First-principles data

Co₃GeAl₂ (space group P4/mmm, No. 123) was studied in PET-OMat-S (machine-learned potential) (remark: without LO-TO splitting), where its maximum zone-center phonon frequency (no LO-TO splitting) equals 361 1/cm.
Within PBEsol, YSeF (space group P6₃mc, No. 186) is found to have a CBM effective mass of 1.09 mₑ.
Within PBEsol, Zr₆In₂N (space group Fm3̄m, No. 225) is found to have a ΔHf of -0.64 eV atom⁻¹.
CaPtGe (space group Imm2, No. 44) was studied in r2SCAN, where its D(E) averaged from about 0.2 eV below to about 0.2 eV above EF equals 0.339 states/eV per atom.
Within r2SCAN+rVV10, Li₄PbSb₂ (space group R3̄m, No. 166) is found to have a directionally averaged hole effective mass (harmonic mean) of 0.414 mₑ.
ZrSn₂S₃Se₃ (space group P3m1, No. 156) was studied in rVV10, where its bulk modulus K equals 36 GPa.
CdSiS₃ (space group R3̄, No. 148) (in the unit cell of ZnSiS₃) was studied in r2SCAN+D3(BJ) (remark: without LO-TO splitting), where its maximum zone-center phonon frequency (no LO-TO splitting) equals 488 1/cm.
Within mTASK, Ta3N5 (space group Cmcm) (+2.25% biaxial strain in the (010) plane, other dimensions held) is found to have a computed bandgap of 1.84 eV.
Al₈NP₇ (space group P4̄m2, No. 115) was studied in r2SCAN, where its a-axis length equals 7.547 Å, its cell length c equals 5.295 Å, its theoretical density equals 2.459 g/cc, its average nearest-neighbour interatomic distance equals 2.225 Å, its minimum first-shell coordination distance d_min of Al equals 1.990 Å and its first-shell Al bond distance (max.) equals 2.381 Å.
Within PBEsol, wurtzite ZnS (space group P63mc) (-0.8% uniaxial strain along [11-20]) (remark: without LO-TO splitting) is found to have a maximum zone-center phonon frequency (no LO-TO splitting) of 338 1/cm. As measured, unstrained ZnS (F-43m) has a highest zone-centre phonon of 278 cm⁻¹ (at 16 K, by Raman scattering).
Ni₂AuAg₃ (space group P4/mmm, No. 123) was studied in MACE-MPA-0 (machine-learned potential), where its ΔHf equals 0.19 eV atom⁻¹.
TeSe₂ (space group R3̄m, No. 166) (uniaxial strain ∥ [11̄00]: +1.5%) was studied in PET-OMAD-S+D3(BJ) (machine-learned potential), where its average volume per atom equals 24.8 Å³ per atom.
Within HSE12s, Sc4InSiC2 (space group P-6m2) is found to have an average volume per atom of 17.4 Å³ per atom.
Li2PdF3Br (space group Amm2) was studied in SevenNet-0 (machine-learned potential), where its ΔHf equals -1.81 eV atom⁻¹.
SiBr₂Cl (space group C2/m, No. 12) (at p = 1 GPa) was studied in LDA, where its computed bandgap equals 4.02 eV.
Within r2SCAN, Zr3Cu2AuGa3Sn3 (space group P-1) is found to have an average volume per atom of 18.3 Å³ per atom.
Within PBEsol, CsSnGaF₆ (space group P1, No. 1) (-3.6% [001] uniaxial strain, lateral dimensions fixed) is found to have a first-shell F bond distance (max.) of 2.216 Å.
Within r2SCAN, Al₄CO₄ (space group Cmc2₁, No. 36) is found to have a ΔHf of -2.52 eV atom⁻¹. Experiment gives it a formation enthalpy of -2303 kJ/mol (powder, 298.15 K, vapour pressure measurements).
Within HSE06+BSE, α-PbO2-type GeO₂ (space group Pbcn, No. 60) is found to have a BSE refractive index at 589 nm of 2.005. When GeO2 (amorphous) is measured, the refractive index is 1.61 (at 587.1 nm).
Ta₂O₅ (space group Cmmm, No. 65) was studied in r2SCAN, where its computed smallest valence-to-conduction band gap at the same k-point equals 3.322 eV. In the lab, Ta2O5 (Amm2) shows a band gap of 4.0 eV (powder, diffuse reflectance).
Within LDA, Ni₅Al₃ (space group Cmmm, No. 65) is found to have a ΔHf of -0.59 eV atom⁻¹.
Within PET-MAD-S 1.6 (machine-learned potential), Ca₂PdIn (space group P4/mmm, No. 123) is found to have a G_Hill of 22.22 GPa, a polycrystalline Young's modulus (Hill) of 57.63 GPa, a C11 of 71.46 GPa, a C12 of 31.93 GPa, a C13 of 40.38 GPa and a C33 of 57.68 GPa.
Sn₆STe₅ (space group C2/m, No. 12) was studied in HSE06 (remark: doubtful: it includes the strain energy of another functional's geometry), where its ΔHf equals -0.26 eV atom⁻¹.
Within r2SCAN, Al₃W₂V (space group P4/mmm, No. 123) (in the unit cell of Ta₃W₂V) is found to have an average nearest-neighbour interatomic distance of 2.733 Å and an average distance from the Al site to the atoms in its nearest-neighbour shell of 2.936 Å.